Calculated properties

## SrLa2HfO6 (R-3, rhombohedral)
r2SCAN meta-GGA results
ΔEf: -3.66 eV per atom

## FeBi2F8 (C2/m)
r2SCAN meta-GGA results
electron effective mass m*: 1.33 mₑ

## Sc2FeCo3 (R-3m), -0.8% biaxial strain in the (0001) plane
HSE06 hybrid DFT results
magnetic moment per atom: 0.86 μ_B/atom

## BiOF (R-3m, rhombohedral), sheared by +4.5% between the [1-100] and [0001] axes
M11-L results
calculated Eg: 3.25 eV
experiment: unstrained BiOF (P4/nmm): band gap 3.64 eV

## C4H4Cl2HgN2O (P2_1/c, monoclinic), at 3 GPa
SCAN+rVV10 results
calculated Eg: 2.96 eV

## C12H36Cl12O6S6Tc3 (P-1), at 3 GPa
r2SCAN+rVV10 results
V/N: 11.3 Å³ per atom

## ordered GaP0.5As0.5 (Cm, monoclinic), +2% equibiaxial strain in (010)
DFT (PBEsol) results
lowest zone-center optical phonon frequency (negative if imaginary): 65.70 cm⁻¹

## Zr4S5Se2Te (P3m1, trigonal), at 4 GPa
r2SCAN+D3(BJ) results
remark: doubtful: the average over energy may be far from the value at the Fermi level itself, and can even change the other way
density of states within about 0.4 eV of the Fermi energy: 0.371 states/eV per atom

## ScV2Ga4 (I4/mmm)
HSEsol results
calculated Eg: 0.00 eV

## C40H60N2O6 (P-1, triclinic), at 4 GPa
HSE06+D3(BJ) results
calculated Eg: 1.60 eV
experiment: C40H60N2O6 (P-1): optical gap 1.91 eV (film, optical absorption)

## MoIrCo5Al (Amm2, orthorhombic), -1% equibiaxial strain in (100)
DFT (PBEsol) results
V/N: 11.3 Å³ per atom

## ordered MnCl0.5I2.5 (Amm2, orthorhombic)
r2SCAN+rVV10 results
density of states within about 0.2 eV of the Fermi energy: 0.646 states/eV per atom
spin polarization ratio near the Fermi energy: 97.09 %
maximum spin magnetic moment on a single atom: 4.051 μ_B

## Al5N3As2 (C2, monoclinic)
r2SCAN+D3(BJ)-ATM+SOC results
calculated Eg (direct): 1.632 eV

## BaPbCl4 (P4/mmm, tetragonal)
RPA@r2SCAN results
ΔEf: -2.12 eV per atom

## Ti6IrCu (I4/mmm)
PET-MAD-S 1.6 (machine-learned potential) results
shear modulus (VRH average): 49.53 GPa
polycrystalline Young's modulus (Hill): 130.4 GPa
C11: 198.5 GPa
C12: 87.87 GPa
C13: 104.7 GPa
C33: 117.6 GPa

## Co2Sn3 (P-4c2, tetragonal)
SCAN results
density of states within about 0.4 eV of the Fermi energy: 0.504 states/eV per atom